rhombohedral Sr2PBr (No. 166) by r2SCAN+rVV10 -> bulk modulus 35 GPa
rhombohedral Ta6Au5C4 (No. 166) by DFT (r2SCAN) -> formation energy -0.45 eV per atom
tetragonal HfNi3 (No. 139) by DFT (r2SCAN) -> formation energy -0.46 eV per atom; vs measured: HfNi3 (P63/mmc): formation enthalpy -200 kJ/mol
orthorhombic chromic phosphate (No. 62) by DFT (r2SCAN) -> formation energy -2.41 eV per atom
monoclinic rubidium germanium chloride (No. 11) by r2SCAN+rVV10 -> density 2.97 g/cm³, energy above competing phases -28 meV/atom, cohesive energy 3.33 eV/atom
monoclinic Ag2CdSnSe4 (No. 7), (10-1)-oriented surface by r2SCAN+rVV10 -> surface energy 0.42 J/m²
hexagonal Ca3Mg2As3 (No. 193), (0001)-oriented surface by r2SCAN+rVV10 -> work function 2.77 eV
tetragonal Ta3Au4 (No. 139) by DFT-PBEsol -> density 18.36 g/cm³, energy above competing phases 20 meV/atom, states at Fermi level 0.45 per eV per atom
cubic Li5AlF8 (No. 212) by DFT (r2SCAN) -> volume 9.5 Å³ per atom
MgZnAl2GeTe3 (Pc) by derived from a search for surface states (r2SCAN) -> share of the crystal's semilocal gap that the face keeps 96 %
tetragonal Cs3Ir2Ge2 (No. 139), (001)-oriented surface by r2SCAN+rVV10 -> surface energy 0.09 J/m²
trigonal bismuth triselenide (No. 165) by vdW-DF3-opt2 -> magnetic moment 0.00 μB per atom
tetragonal CsSrCaLaMg8Al8N16 (No. 82), (210)-oriented surface by DFT (r2SCAN) -> surface energy 1.31 J/m²
orthorhombic TiMnCo (No. 74), temperature: 1600 by PET-OMat, by classical dynamics -> mean linear thermal expansion from 300 K to 1600 K in dynamics under a universal potential 12.1 10⁻⁶/K
rhombohedral ScHf2Ti6N9 (No. 166) by DFT (r2SCAN) -> magnetic moment 0.00 μB per atom
rhombohedral HgHfO3 (No. 167) by r2SCANh -> magnetic moment 0.00 μB per atom